Simulation summary

With PBEsol+D4, we obtain for Ba3SiO5 (space group P-43m) a calculated energy gap of 2.94 eV.

Calculations on AlAs2B3NP (space group Amm2, no. 38) with HSE yield a calculated energy gap of 0.54 eV.

Calculations on the Sr-Cu-Sn compound SrCuSn2 (space group Cmcm, no. 63) with GGA-PBEsol yield a calculated energy gap of 0.00 eV.

Calculations on the Mg-Pt-Pd compound MgPtPd4 (space group Cmmm, no. 65) with HSE yield a calculated energy gap of 0.00 eV.

With HSE, we obtain for molybdenum nickel silicide (MoNiSi) (space group Pnma, no. 62) a calculated energy gap of 0.00 eV.

Calculations on the (100) surface of Ir4CuGa3 (space group I4/mmm) (10.6 Å film) with HSE yield a calculated energy gap of 0.00 eV.

With r2SCAN-L, we obtain for chromium gallium sulfide (CrGa2S4) (space group P-3m1, no. 164) a calculated energy gap of 0.00 eV.

With WC, we obtain for the Au-Cd compound Au7Cd3 (space group C2/m, no. 12) a calculated energy gap of 0.00 eV.

With HISS+SOC, we obtain for the (010) surface plane of Bi2GeSe5Sn (space group Cm, no. 8) (thickness t = 11.6 Å) a calculated energy gap of 1.15 eV.

Calculations on the (10-10) surface plane of cesium magnesium iodide (CsMgI3) (space group P63/mmc, no. 194) (thickness t = 14.1 Å) with HSE yield a calculated energy gap of 4.38 eV. Experiment gives bulk CsMgI3 (CsNiCl3 type, P63/mmc) a band gap of 4.8 eV (approximate value).

Calculations on the Sc-Ru-Zn compound Sc4RuZn (space group P4/mmm, no. 123) with PBEsol+DMFT yield a calculated energy gap of 0.00 eV.

Calculations on the (010) surface plane of Ca-Zn compound Ca3Zn (space group Pnma, no. 62) (thickness t = 9.9 Å) with vdW-DF-cx yield a calculated energy gap of 0.00 eV.

With HSE, we obtain for the (100) surface plane of Zr-Zn-In compound Zr2ZnIn (space group I4/mmm, no. 139) (thickness t = 4.3 Å) a calculated energy gap of 0.00 eV.

With r2SCAN+D3(BJ)-ATM, we obtain for the (010) surface plane of bismuth niobium oxide (BiNbO4) (space group C2/c, no. 15) (thickness t = 11.2 Å) a calculated energy gap of 3.06 eV. Measurements on bulk BiNbO4 (phase not stated) find a band gap of 2.6 eV.

Calculations on a (001) film of Rb (about 11 Å thick, with In for the outermost Rb) with r²SCAN yield a calculated energy gap of 0.00 eV.

Calculations on the (10-10) surface plane of magnesium scandium nitride (MgSc2N) (space group P63/mmc, no. 194) (thickness t = 11.1 Å) with HSE yield a calculated energy gap of 0.00 eV.

With HISS, we obtain for the (010) surface of Cs4RhO4 (space group C2/m) (9.9 Å film) a calculated energy gap of 2.61 eV.

With optPBE-vdW, we obtain for Cu2Ir2O5S (space group Cm, no. 8) a calculated energy gap of 0.00 eV.

With sX-LDA, we obtain for GaInPSb (space group Pmm2, no. 25) a calculated energy gap of 0.17 eV.

Calculations on a 2D form of Nb2NiS4Se2 (space group C2/m, no. 12) (2-layer-thick film) with r2SCAN+D3(BJ) yield a calculated energy gap of 0.00 eV.

With HSE, we obtain for ordered PbSe0.5Te0.5 (space group I41/amd, no. 141) a calculated energy gap of 0.84 eV. In the lab, PbSe0.5Te0.5 (alloy, Fm-3m) shows a band gap of 0.3 eV (300 K, optical gap).

With r²SCAN, we obtain for the (010) surface plane of Ni-Al compound Ni5Al (space group Pmmn, no. 59) (thickness t = 11.1 Å) a calculated energy gap of 0.00 eV.

Calculations on the (010) surface plane of lanthanum palladium germanide (La3Pd3Ge) (space group Imm2, no. 44) (thickness t = 6.5 Å) with HSE yield a calculated energy gap of 0.00 eV.

Calculations on the (100) surface plane of Au2PRbSe4 (space group I222, no. 23) (thickness t = 12.8 Å) with HSE yield a calculated energy gap of 2.52 eV.

With HSE, we obtain for the (10-10) surface of Ag5Cu4 (space group P31m) (8.3 Å film) a calculated energy gap of 0.00 eV.

With HSE, we obtain for a (110) thin film of Ti-V-Mo compound TiV2Mo (thickness of about 9 Å, with substitution of the outermost Ti by Zr) a calculated energy gap of 0.00 eV.

With HISS, we obtain for the (001) surface plane of niobium manganese phosphide (NbMn4P2) (space group P42/mnm, no. 136) (thickness t = 7.2 Å) a calculated energy gap of 0.00 eV.

Calculations on CrF2MnO2 (space group Cmmm, no. 65) with rVV10 yield a calculated energy gap of 0.00 eV.

With HSE, we obtain for a (001) thin film of Mg-In compound MgIn8 (approximately 10 Å thick) a calculated energy gap of 0.00 eV.

With GGA-PBEsol, we obtain for Ti3NSe (space group Cmcm) a calculated energy gap of 0.00 eV.

Calculations on Ba3O2P2Se6 (space group P-3m1, no. 164) with HSE yield a calculated energy gap of 2.05 eV.

With HSE, we obtain for the (101) surface plane of tantalum germanide (Ta2Ge) (space group I4/mcm, no. 140) (thickness t = 10.0 Å) a calculated energy gap of 0.00 eV. In experiments on bulk Ta2Ge (phase not stated), the band gap is 0 eV (a metal, no gap).